Pb3Cd2S5 (space group R3m, rhombohedral) by r²SCAN+rVV10 => cell volume per atom 26.5 Å3/atom
Mg2Hg6S5Se3 (space group P3m1, trigonal) by r2SCAN => cell volume per atom 26.5 Å3/atom
RhAgNiAl5 (space group P3m1, trigonal) by MACE-MPA-0 (machine-learned potential) => cell volume per atom 15.4 Å3/atom
titanium diselenide (space group R-3m, rhombohedral) by r²SCAN+D3(BJ) => cell volume per atom 22.5 Å3/atom [experiment: TiSe2 (P-3m1): volume 21.60 Å³/atom (diffraction)]
BaLuTe2H (space group P4/mmm, tetragonal) by r2SCAN => cell volume per atom 30.1 Å3/atom
Co3Cu2AgSb6 (space group R-3, rhombohedral) by PET-OMat-S (machine-learned potential) => cell volume per atom 19.0 Å3/atom
vacancy-ordered double perovskite potassium hexachlorostannate(IV) (space group Fm-3m, cubic), -1.5% [110] uniaxial strain by PET-MAD-S 1.6 (machine-learned potential) => cell volume per atom 27.6 Å3/atom [experiment: unstrained K2SnCl6 (Fm-3m): volume 27.45 Å³/atom (diffraction)]
GeSb4STe6 (space group P-3m1, trigonal) by r²SCAN+rVV10 => cell volume per atom 30.6 Å3/atom
BaAl2B2O7 (space group Cmcm, orthorhombic) by SevenNet-l3i5 (machine-learned potential) => cell volume per atom 12.4 Å3/atom
NaScAg2Cl6 (space group R3, rhombohedral), P = 6 GPa by r2SCAN => cell volume per atom 20.9 Å3/atom
PbCd2HgSe4 (space group Ama2) by PBEsol => cell volume per atom 30.9 Å3/atom
PtGe6S2Se5 (space group C2/m, monoclinic), P = 1 GPa by PBEsol => cell volume per atom 20.2 Å3/atom
Ti2WGe2 (space group P4/mbm) by HSE06 => cell volume per atom 15.3 Å3/atom
LaMnGe (space group P4/nmm, tetragonal), +2% [001] uniaxial strain by PBEsol => cell volume per atom 20.6 Å3/atom
Zn3MnO4 (space group Pmmm, orthorhombic) by HSE06 => cell volume per atom 10.1 Å3/atom
H-type La2Si2O7 (space group P-1), +0.8% uniaxial strain along [010] by r2SCAN => cell volume per atom 13.3 Å3/atom [experiment: unstrained La2Si2O7 (P-1): volume 13.17 Å³/atom (diffraction)]
HfTaV2C4 (space group C2/m, monoclinic) by r2SCAN => cell volume per atom 10.4 Å3/atom
Pb3Sn3S4Se2 (space group P3m1), -2% uniaxial strain along [11-20] by MACE-MPA-0 (machine-learned potential) => cell volume per atom 26.9 Å3/atom
Ba2ZnAsSb (space group Cmc21) by HSE06 => cell volume per atom 34.6 Å3/atom
GaAl3P4 (space group Pmm2), -1.5% biaxial strain in the (100) plane by SevenNet-0+D3(BJ) (machine-learned potential) => cell volume per atom 19.9 Å3/atom
YCoIr4 (space group Cmmm, orthorhombic), P = 5 GPa by PBEsol => cell volume per atom 15.7 Å3/atom
Cs2AuCuTe2 (space group C2/m, monoclinic) by LDA => cell volume per atom 35.5 Å3/atom
RhPt3Pd2 (space group P4/mmm, tetragonal) by r²SCAN-L => cell volume per atom 15.2 Å3/atom
MnAg3Se4 (space group I-42m, tetragonal), magnetic moments reversed on every other (101) plane by PBEsol => cell volume per atom 23.7 Å3/atom